* cubic Rh (space group No. 225), substitutional Pd solute on the Rh site at a coherent (111) twin boundary: r2SCAN (remark: this method missed its lab check) change in fault energy per 1% of sites, estimated for a dilute random solid solution 0.9 mJ/m²
* orthorhombic HfO$_{2}$ (space group No. 29), Si$_{i}$ defect: r²SCAN with HSE06 band edges (remark: a lower state may be missing; an unsure finite-size correction; the host's gap may be too narrow) (4+/2+) defect level above the top of the valence band 3.76 eV, (4+/2+) defect level below the bottom of the conduction band 2.33 eV
* 4H-CSi, Hf$_{C}$ defect, 2b site, CN = 4 (Si), d$_{avg}$ = 1.88 Å: DD-RSH-CAM photoluminescence linewidth at 300 K for recombination of a valence-band hole with the defect in charge state +1 0.38 eV
* sigma-5 (210)[001] symmetric tilt grain boundary in fcc Cu with Al impurity, one solute per 0.86 nm² of GB, occupying the Cu site that is most compressed: r2SCAN (remark: this method missed its lab check) impurity segregation energy with respect to the substitutional position in bulk Cu (negative = attractive) 0.04 eV
* gas-phase dissociative electron attachment e⁻ + B(O)Me → BO + CH3⁻: CCSD(T)//ωB97X-D3(BJ) (remark: not checked against measurements) thermochemical onset at 0 K 4.77 eV
* one Co atom on free-standing monolayer 1T-PtSe2 with two Se vacancies, one in each face and as close as they can be: rev-vdW-DF2 on r²SCAN+rVV10 geometries (remark: the same calculation in r2SCAN+rVV10 missed its lab check) adsorption energy at the most stable site, relative to the isolated atom (positive = bound) 4.19 eV, saddle-point energy for permeation relative to the free atom -3.40 eV, energy change from an adatom on the pristine sheet to the most stable site -1.88 eV, transition-state energy for passing through the sheet, relative to an adatom on the pristine sheet -1.08 eV
* Ba-doped m-HfO$_{2}$ (P21/c), 3.12 cat% Ba, with 1.56% compensating O vacancies, in-plane cell vectors of the polar phase's (001) plane scaled by +1% biaxial strain, own orientation of lowest energy, one special quasi-random Hf$_{31}$BaO$_{63}$ cell: LDA (remark: not checked against measurements) ⟨ε^S⟩, static relative permittivity 18.3, strain-clamped static relative permittivity normal to the film, longest cell axis out of plane and unique twofold axis in plane 15.3, mean electronic dielectric constant 4.99, lowest principal static dielectric constant at constant strain 14.9, intermediate principal low-frequency dielectric constant at constant strain, ionic plus electronic 19.9, maximum principal static dielectric constant, strain-clamped 20.1
* gaseous InH(OtBu), name: (tert-butoxo)hydridoindium: CCSD(T)//ωB97X-D3(BJ) (remark: not checked against measurements) IP_vert 7.56 eV, adiabatic ionization energy (AIE) 6.68 eV, VEA 1.40 eV, EA_ad 1.91 eV, anion vertical electron detachment energy (VEDE) 2.29 eV
* gaseous GaH, name: gallium monohydride: binary-encounter-Bethe (BEB) theory on Hartree-Fock orbitals with an ωB97M-V threshold (remark: not checked against measurements) total electron-impact ionization cross section at 10 eV 0.434 Å², total electron-impact ionization cross section at 12 eV 0.969 Å², total electron-impact ionization cross section at 15 eV 1.67 Å², total electron-impact ionization cross section at 20 eV 2.71 Å², total electron-impact ionization cross section at 30 eV 3.71 Å², total electron-impact ionization cross section at 50 eV 4.25 Å²
* gaseous HfH2Cl⁺, singlet, cation of: chlorodihydridohafnium: ωB97X-D3(BJ) Hirshfeld charge on Hf 1.20 e, Hirshfeld charge per H atom -0.10 e, Hirshfeld charge on Cl 0.00 e
* Cu at the (530)[001] Σ17 symmetric tilt GB in bcc Mo, one impurity atom per 0.87 nm²: PBEsol (remark: the same calculation in r2SCAN missed its lab check) ΔE$_{seg}$ for the most stable segregation site, bulk Mo substitutional reference (negative = attractive) -0.80 eV
* Cu substituting for Ga, with H added, near the a-Al$_{2}$O$_{3}$/a-InGaZnO$_{4}$ interface, within non-crystalline InGaZnO$_{4}$, 1.9 Å from interface no. 1: HISS (remark: one site in one model; the glass itself may hold the carrier; the same calculation in HSE06 missed its lab check) thermodynamic transition level ε(0/-1) relative to the valence band maximum of amorphous InGaZnO$_{4}$ 3.47 eV
* YMgAg (space group P-62m): r2SCAN lattice constant a 7.663 angstrom, length of lattice vector c 4.155 angstrom; vs expt.: a = 7.661, c = 4.138 Å (diffraction)
* H interstitial in 2:3:1 (In:Ga:Zn) amorphous In-Ga-Zn oxide, structure 8, 174 atoms per cell, E$_{F}$ = E$_{C}$, μ = ½E(H$_{2}$): r2SCAN (remark: a learned potential made the glass; the activation energy is too high, to judge by measurements) formation plus migration energy for long-range diffusion, from the lowest-energy site, charge state +1 0.20 eV
* substitutional Rh on the W site in amorphous W$_{39}$Si$_{23}$N$_{38}$, unweighted average over sites: PBEsol on r²SCAN geometries (remark: not checked against measurements; a learned potential made the glass; only 2 sites gave a value; sites were chosen for an easy hop of the host's atom) dopant–vacancy pair binding energy, adjacent W vacancy, positive if attractive -0.05 eV, activation energy offset from tungsten self-diffusion by vacancy hopping (migration energy difference minus vacancy binding energy) -0.11 eV
* AlN(0001) with NH$_{2}$ (θ = 3/4) and NH$_{3}$ (θ = 1/4) coadsorbed on separate top-layer Al atoms, surface Al atom (bonded to 3 N, and to Cl of the adsorbate; 1.9 Å below the adsorbate-free surface's top heavy atom) beside reacted Si2Cl6 (split into Cl5H2NSi2 (with NH2 from the slab, with no bond to the surface) and Cl (on Al)), surface coverage 1.00 nm⁻²: r²SCAN ΔSCF on r²SCAN+rVV10 geometries (remark: its lab check passed, but had no case like this; the slab has an unscreened polarization field; the slab's own field lowers the top's lines by roughly 0.55 eV against the substrate's; its calibration, in a metal, may not carry over; other products may be lower) Al 2p3/2 core-level binding energy (CLBE, from the surface's pre-adsorption vacuum level, aligned to one measured peak) 77.58 eV